ferroelectric lithium tantalate, uniaxial strain ε = -1.5% along [112̄0]; GGA-PBE (remark: without LO-TO splitting); highest-frequency Γ mode without LO–TO splitting 886 1/cm
ordered CsSnCl₁.₅Br₁.₅ (P4mm); PET-OMAD-S+D3(BJ) (machine-learned potential) (remark: without LO-TO splitting); highest-frequency Γ mode without LO–TO splitting 213 1/cm
ordered Hg₀.₅Zn₀.₅S₀.₅Te₀.₅ (Pmm2), biaxial ε∥ = -0.8%, (001) plane; Stillinger-Weber (force field) (remark: without LO-TO splitting); highest-frequency Γ mode without LO–TO splitting 423 1/cm
dhcp palladium, biaxial ε∥ = +3%, (0001) plane; MEAM (force field) (remark: without LO-TO splitting); highest-frequency Γ mode without LO–TO splitting 206 1/cm
CoCl₂ (cobalt(II) chloride), sheet, uniaxially strained by +1.5% along a shortest lattice vector; SevenNet-0 (machine-learned potential) (remark: without LO-TO splitting); highest-frequency Γ mode without LO–TO splitting 226 1/cm
PdNi₅ (P6̄m2); SevenNet-l3i5 (machine-learned potential) (remark: without LO-TO splitting); highest-frequency Γ mode without LO–TO splitting 306 1/cm
ordered In₀.₂₅Ga₀.₇₅As₀.₅Sb₀.₅ (Cmm2), biaxial ε∥ = +1%, (001) plane; SevenNet-0 (machine-learned potential) (remark: without LO-TO splitting); highest-frequency Γ mode without LO–TO splitting 194 1/cm
Si2GeSn (P-4m2), -3% uniaxial strain along [001]; GFN1-xTB (tight binding) (remark: without LO-TO splitting); highest-frequency Γ mode without LO–TO splitting 356 1/cm
ordered GaP₀.₅As₀.₅ (Pmn2₁); r²SCAN (remark: without LO-TO splitting); highest-frequency Γ mode without LO–TO splitting 371 1/cm
wurtzite CdTe (P63mc), +1% biaxial strain in the (0001) plane; GGA-PBE (remark: without LO-TO splitting); highest-frequency Γ mode without LO–TO splitting 134 1/cm; vs expt.: unstrained CdTe (F-43m): highest zone-centre phonon 141 cm⁻¹ (Raman scattering)
rutile tin dioxide; SevenNet-l3i5 (machine-learned potential) (remark: without LO-TO splitting); highest-frequency Γ mode without LO–TO splitting 724 1/cm; vs expt.: highest zone-centre phonon 773 cm⁻¹ (rutile (cassiterite), Raman)
YSc₂In₂N₅ (Immm); GGA-PBE (remark: without LO-TO splitting); highest-frequency Γ mode without LO–TO splitting 572 1/cm
WSiC2 (P63mc), -3% biaxial strain in the (0001) plane, other dimensions held; MACE-MPA-0 (machine-learned potential) (remark: without LO-TO splitting); highest-frequency Γ mode without LO–TO splitting 788 1/cm
Ba₂OTe (R3̄m), +1.5% biaxial strain in (112̄0), no Poisson relaxation; GGA-PBE (remark: without LO-TO splitting); highest-frequency Γ mode without LO–TO splitting 205 1/cm
CSi₃ (P4̄m2), P = 9 GPa; Tersoff (force field) (remark: without LO-TO splitting); highest-frequency Γ mode without LO–TO splitting 946 1/cm
SnZnO₂ (P4mm); PBE+D3(BJ) (remark: without LO-TO splitting); highest-frequency Γ mode without LO–TO splitting 518 1/cm